DFT results

1. 21R-SiC: GFN1-xTB (tight binding) computed band gap 2.2 eV [experiment: band gap = 2.86 eV (21R, exciton energy gap, at 4.2 or 6 K)]
2. AuCu (Pm-3m), under biaxial strain of +2.4% in the (001) plane, other dimensions fixed: CHGNet 0.3.0 (machine-learned potential) strain-induced change in total energy 12.08 meV/atom, average in-plane stress (σxx + σyy)/2 (tensile > 0) 5.300 GPa
3. ordered PtS1.5Te0.5 (P-1): OFR2 atomic volume 21 Å^3/atom
4. Au4MnGa (Cmmm): GGA-PBEsol (remark: without LO-TO splitting) highest optical phonon frequency at Γ 212 1/cm
5. AgNiSn (F-43m): GGA-PBEsol near-Fermi-level density of states (DOS, window half-width ≈ 0.2 eV) 0.518 states/eV per atom, mean magnitude of the group velocity on the Fermi surface 8.348 10⁵ m/s, Voigt–Reuss–Hill shear modulus 27.04 GPa, E_Hill 75.08 GPa, elastic constant C11 152.5 GPa, elastic constant C12 91.36 GPa
6. YScSn6 (P4/mmm): PET-MAD-S 1.6 (machine-learned potential) elastic constant C11 58.71 GPa, elastic constant C12 59.76 GPa, elastic constant C13 55.62 GPa, elastic constant C33 68.01 GPa, elastic constant C44 17.65 GPa
7. Y3ZrRh4 (P4/mmm), -2% equibiaxial strain in (001): r2SCAN meta-GGA (remark: doubtful: the k-mesh, or the interpolation on it, may be too coarse) near-Fermi-level density of states (DOS, window half-width ≈ 0.2 eV) 0.446 states/eV per atom
8. Mg2ZrSiO6 (R3): HSE06 hybrid DFT computed minimum vertical band gap 6.574 eV
9. inverse Heusler Fe2CoSi: GGA-PBEsol net spin moment 1.2 Bohr magnetons per atom [experiment: saturation moment per atom = 1.248 μB (inverse Heusler Xa (Hg2CuTi type))]
10. BaCeMn2O6 (P4/mmm): HSE06 hybrid DFT near-Fermi-level density of states (DOS, window half-width ≈ 0.2 eV) 0.347 states/eV per atom, spin polarization near the Fermi level 100 %, maximum site-projected spin moment 3.218 μB
11. MnCo2PtNi4 (P4/mmm): HSE06 hybrid DFT (remark: doubtful: it includes the strain energy of another functional's geometry) formation energy per atom -0.2 eV per atom
12. C3H12InN (R3m): DFT-LDA electron effective mass 1.59 m_0
13. Co5SnAs2 (Immm): r2SCAN meta-GGA near-Fermi-level density of states (DOS, window half-width ≈ 0.2 eV) 0.592 states/eV per atom, spin polarization near the Fermi level -10.89 %, maximum site-projected spin moment 1.411 μB
14. SrCaS2O8 (R-3), -0.8% uniaxial strain along [0001]: LAK hole conductivity effective mass (directional harmonic mean) 2.928 m_0
15. ordered SrHf0.5Zr0.5P2 (P-1): MACE-MPA-0 (machine-learned potential) transverse sound velocity vt of the polycrystalline aggregate 3.091 km s⁻¹, elastic Debye temperature θD 358.9 K
16. BaTiO3 (Pm-3m), using the BaTaO3 cell parameters: PET-MAD-S 1.6 (machine-learned potential) B0 130 GPa [experiment: unstrained BaTiO3 (cubic perovskite, Pm-3m): bulk modulus = 200 GPa]